SrB2S4 (R-3): calculated and measured properties

### Lattice constant c
| source | value | notes |
|---|---|---|
| lab | 21.542 Å | diffraction |
| GGA-PBEsol | 21.45 Å | calculated |
| HSE | 22.2 Å | calculated |
| r²SCAN | 21.78 Å | calculated |

### Lattice constant a
| source | value | notes |
|---|---|---|
| lab | 8.605 Å | diffraction |
| r²SCAN | 8.685 Å | calculated |
| GGA-PBEsol | 8.598 Å | calculated |
| HSE | 8.665 Å | calculated |

### Volume
| source | value | notes |
|---|---|---|
| lab | 21.93 Å³/atom | diffraction |
| HSE | 22.91 Å³/atom | calculated |
| MACE-MPA-0 (machine-learned potential) | 23.37 Å³/atom | calculated |
| BEEF-vdW | 23.27 Å³/atom | calculated |
| GGA-PBEsol | 21.7 Å³/atom | calculated |
| r²SCAN | 22.59 Å³/atom | calculated |
| PET-MAD-S 1.6 (machine-learned potential) | 22.75 Å³/atom | calculated |
| r2SCAN+rVV10 | 21.9 Å³/atom | calculated |
| PBEsol+D3 | 20.85 Å³/atom | calculated |